Simulation summary

With HSE, we obtain for Sc4RhAu2Ga (No. 166) a cell volume per atom of 19 Å³ per atom. Calculations on TaWMo2Se8 (No. 187) ((0001) in-plane biaxial strain of +1.5%) with GFN1-xTB (tight binding) (remark: doubtful: it relaxed to a cell whose proportions differ from the given one's by over 8%) yield a cell volume per atom of 20 Å³ per atom. With GGA-PBEsol, we obtain for GeSiC (No. 46) (at 4.5 GPa) an electronic density of states near the Fermi level (within about 0.2 eV) of 0.395 states/eV per atom. Calculations on MnCu4Hg5 (No. 123) with vdW-DF2 yield an electronic density of states near the Fermi level (within about 0.2 eV) of 0.371 states/eV per atom, a spin polarization near the Fermi level of -26.06 % and a maximum site-projected spin moment of 3.870 Bohr magnetons. With r²SCAN, we obtain for ordered Sn0.5Ge0.125Si0.375 (No. 8) ((001) in-plane biaxial strain of +0.8%) an electronic density of states near the Fermi level (within about 0.2 eV) of 0.035 states/eV per atom, an energy difference ΔE with respect to the unstrained lattice of 1.174 meV atom⁻¹ and an average in-plane normal stress (+ tensile, − compressive) of 0.904 GPa. With BEEF-vdW, we obtain for Sc3Ag2Hg (No. 123) an E_f of -0.2 eV per atom. Calculations on ordered BeSiP1.5As0.5 (No. 6) (P1 ordering, 50% unlike pairs) with PET-OMat-S+D3(BJ) (machine-learned potential) yield a K_0 of 91 GPa. With GGA-PBEsol, we obtain for orthorhombic palladium monosilicide (at 4.5 GPa) an electronic density of states near the Fermi level (within about 0.2 eV) of 0.234 states/eV per atom. Calculations on C6H18AlCl3N2 (No. 62) with HSE06+D3 yield a cell volume per atom of 10 Å³ per atom. In the lab, it shows a volume of 10.38 Å³/atom (203 K, diffraction). Calculations on Ta2WMo6 (No. 12) with HSE yield a cell volume per atom of 16 Å³ per atom. With r²SCAN, we obtain for Na3Cu3P2S8 (P1) a cell volume per atom of 20 Å³ per atom. Calculations on Hf3SSe5 (No. 157) with rev-vdW-DF2 (remark: without LO-TO splitting) yield an ω_max(Γ) of 287 cm⁻¹.